DFT results

InAlCl₆ in C2, [100] axis strained by +1.5%, remaining dimensions unchanged by DD-PBE0 → theoretical bandgap energy 6.57 eV
Ta2IrAl5 in C2/m, +2.4% uniaxial strain along [010] by HSE06 → theoretical bandgap energy 0.00 eV
HgAlNO in Pmma by PBEsol → theoretical bandgap energy 1.93 eV
orthorhombic SnSe in Pnma by GW (G₀W₀@PBEsol) → theoretical bandgap energy 0.75 eV; vs observed: band gap 0.8 eV (orthorhombic layered (GeS type), single crystal, 300 K, optical reflectance)
GaS in I4/mmm by SCAN (remark: doubtful: the gap is so narrow that the bands may be crossed or inverted) → theoretical bandgap energy 0.06 eV; vs observed: GaS (P63/mmc): band gap 2.4 eV (approximate)
Nb8Co in Fmmm, at 4 GPa by r2SCAN → theoretical bandgap energy 0.00 eV
Pd₃InSn₂ in P6̄m2, at 2 GPa by PBEsol → theoretical bandgap energy 0.00 eV
USbAsO₆, nanosheet by HISS → theoretical bandgap energy 4.64 eV
GdHO₂ in P2₁/m by HSEsol → theoretical bandgap energy 5.24 eV
MnRhCoAl in P4̄3m by PBEsol+DMFT → theoretical bandgap energy 0.00 eV
Co₂NiPd₂Al₅ in P1̄ by HSE06 → theoretical bandgap energy 0.00 eV
Mg₂SiTe₄ in I4̄2m by GW (G₀W₀@PBE) → theoretical bandgap energy 2.71 eV
C₈H₅ClN₄ in P1̄, (001) plane strained biaxially by +1%, remaining dimensions unchanged by DD-r2SCANH (remark: doubtful: a control may not isolate what it is meant to, or may not be quite as described) → theoretical bandgap energy 5.31 eV
CaSnS₂ in Fd3̄m by mBJ → theoretical bandgap energy 2.38 eV
In5AlP3Sb3 in Amm2 by HSE03 → theoretical bandgap energy 0.00 eV
La₃Ni₂S₆ in I4/mmm, (001) plane strained biaxially by -1.2% by HSE06 → theoretical bandgap energy 0.00 eV